Calculated properties

Compound & Symmetry & Case & Method & Remark & Result & measured \\
\hline
In & Fm-3m & - & BLYP & - & mean atomic volume 31.3 Å^3/atom & In (I4/mmm): volume = 25.49 Å³/atom (diffraction) \\
AlGa3As4 & #25 & neutral vacant As site (Va_As) (next to 4 Ga), 32-atom cell & PBEsol & - & calculated max. energy gap near EF 0.536 eV; calculated energy of the lowest unoccupied state relative to the highest occupied state 0.000 eV & Ga0.75Al0.25As (alloy, F-43m): band gap = 1.81 eV (film, 300 K, direct, reflectivity) \\
PdCo2 & - & slab cut parallel to the (110) plane, about 7 Å thick ({100} on the underlying cubic axes), with Cu for the outermost Pd & rVV10 & - & near-Fermi-level density of states (DOS, window half-width ≈ 0.2 eV) 0.939 states/eV per atom; spin polarization near the Fermi level -67.37 %; largest atomic spin magnetic moment 1.829 Bohr magnetons & - \\
Al2PAs & #8 & (010) surface plane, 6.0 Å film & GLLB-SC & - & calculated energy gap 1.23 eV & - \\
Mn3Ge & #221 & neutral vacant Ge site (Va_Ge), 32-atom cell & PBEsol & - & near-Fermi-level density of states (DOS, window half-width ≈ 0.4 eV) 1.246 states/eV per atom; spin polarization near the Fermi level 41.74 %; largest atomic spin magnetic moment 1.868 Bohr magnetons & - \\
TiZr3Hf4S16 & #164 & - & LDA & doubtful: it includes the strain energy of another functional's geometry & ΔHf -1.65 eV per atom & - \\
Ti2N & R-3m & (11-20) surface, 4.5 Å film & PBEsol & - & workfunction 3.34 eV & - \\
SnCdSe2 & P4/mmm & In substituting for Cd, 1 in 8 & TPSS & doubtful: it includes the strain energy of another functional's geometry & energy of substitution 0.01 eV & - \\
rammelsbergite (nickel diarsenide) & #58 & (100) surface plane, 7.0 Å film & MACE-MPA-0 (machine-learned potential) & - & E_surf 1.16 J/m^2 & - \\
Al6Ag & #148 & - & PBEsol & - & near-Fermi-level density of states (DOS, window half-width ≈ 0.2 eV) 0.360 states/eV per atom & - \\
ReMnGe2 & #4 & (001) surface plane, 9.6 Å film & r²SCAN & - & calculated energy gap 0.00 eV & - \\
Sb2Te3 (diantimony tritelluride) & - & 2D form & r²SCAN & - & electron affinity 4.29 eV & - \\
GaFeMnAs & #4 & (001) surface plane, 14.0 Å film & PBEsol & - & magnetic moment per atom 0.94 μB/atom & - \\
Sc3Y2N5 & #12 & N-site O (O_N) (next to 3 Sc and 3 Y), 1 in 15 & PBE & doubtful: it includes the strain energy of another functional's geometry & energy of substitution -3.33 eV & - \\
Al2SeS & - & Cd substituting for Al (next to 1 Al and 3 S) in a sheet, 4.17% Cd & LDA & - & net μ_spin per cell 1 Bohr magnetons; largest atomic spin magnetic moment 0.233 Bohr magnetons & - \\
wurtzite MgTe & P63mc & (11-20) surface, 11.4 Å film & PBE+D3(BJ) & - & calculated smallest direct gap 2.708 eV & bulk MgTe (β, wurtzite, P63mc): band gap = 3.49 eV (direct) \\
hexagonal indium mononitride & - & - & r2SCAN+rVV10 & doubtful: so small a gap may close between the k-points & calculated energy gap 0.08 eV & band gap = 0.7 eV (photoluminescence) \\
CuScS2 & #156 & - & PBE & doubtful: it includes the strain energy of another functional's geometry & ΔHf -1.29 eV per atom & - \\
FeCo & #65 & (100) surface plane, 7.0 Å film & PBEsol & - & E_surf 2.91 J/m^2 & - \\
beta-cristobalite silicon(IV) oxide & #122 & (110) surface plane, 12.5 Å film & PBE & - & ionization energy 8.17 eV & SiO2 (amorphous): ionisation energy = 9.4 eV \\
NiPdSi2 & #11 & (001) surface plane, 17.8 Å film & PBE & - & ⟨dNN⟩ 2.336 angstrom; vertical distance between the film's topmost and bottommost nuclei 16.61 angstrom; minimum interatomic distance 2.286 angstrom & - \\
SnSiO4 & P-421m & - & r2SCAN+rVV10 & doubtful: it includes the strain energy of another functional's geometry & ΔHf -2.40 eV per atom & - \\
ZrHfS2Te2 & - & S-site P (P_S) (next to 2 Hf and 1 Zr) in a sheet, 1 in 12 & optB88-vdW & doubtful: the k-mesh, or the interpolation on it, may be too coarse & workfunction 5.23 eV & - \\
In3Ga2As5 & Imm2 & (100) surface, 6.3 Å film & WC & - & calculated energy gap 0.50 eV & - \\